Computed values

At the HSE12 level, a (001)-oriented surface of potassium hexabromoosmate(IV) (space group C2/m, No. 12) (film 11.9 angstroms in thickness) shows an electron affinity χ of 4.45 eV.

According to rev-vdW-DF2, a sheet of Hf2SnS4Se2 (space group Cm) (2 layers) (remark: doubtful) has an electron affinity χ of 5.60 eV.

At the HSE06 level, the (010) surface of MgZn2Te3 (space group Cmc21) (11.4 Å film) shows an electron affinity χ of 3.12 eV.

According to HSEsol, a two-dimensional structure of AlAsSiS (space group P3m1, No. 156) (thickness of 3 layers) (remark: doubtful) has an electron affinity χ of 5.34 eV.

At the PBEsol level, a (11-20) slab of HgGeS (~9 Å thick, outermost Ge replaced by Pb) shows an electron affinity χ of 3.59 eV.

According to r2SCAN, a (10-10)-oriented surface of mercury polonide (space group P3121, No. 152) (film 5.3 angstroms in thickness) has an electron affinity χ of 3.93 eV.

According to WC, a (010)-oriented surface of BiAgBaSe3 (space group P21/m, No. 11) (film 6.4 angstroms in thickness) has an electron affinity χ of 3.47 eV.

At the r2SCAN+SOC level, the (100) surface of ZnTe (space group P42/mnm) (14.8 Å film) shows an electron affinity χ of 3.49 eV. In experiments on ZnTe (F-43m), the electron affinity is 3.53 eV.

At the HSE06 level, a (001)-oriented surface of scandium sesquiselenide (space group Fddd, No. 70) (film 11.4 angstroms in thickness) shows an electron affinity χ of 3.85 eV.

According to LDA+U+SOC, a sheet of Mn2NiO8 (space group P-3) (1 layer) has an electron affinity χ of 7.10 eV.

According to HSE06, a (010)-oriented surface of Zn3MgSSe3 (space group Cm, No. 8) (film 10.0 angstroms in thickness) has an electron affinity χ of 3.31 eV.

According to HISS, the (11-20) surface of MgLu2TiO6 (space group R-3) (10.9 Å film) has an electron affinity χ of 1.88 eV.

At the HSEsol level, a (010)-oriented surface of Zn2HgTe3 (space group Cc, No. 9) (film 6.6 angstroms in thickness) shows an electron affinity χ of 3.58 eV.

At the r2SCAN+D3(BJ)-ATM level, a (110)-oriented surface of Cd2BeO3 (space group Cmc21, No. 36) (film 5.0 angstroms in thickness) shows an electron affinity χ of 4.09 eV.

At the vdW-DF3-opt1 level, a (100)-oriented surface of MgSbSe2I (space group C2/m, No. 12) (film 19.8 angstroms in thickness) shows an electron affinity χ of 4.68 eV.

According to HSEsol, a (100)-oriented surface of In2Sr2O5 (space group C2/m, No. 12) (film 14.4 angstroms in thickness) has an electron affinity χ of 2.13 eV.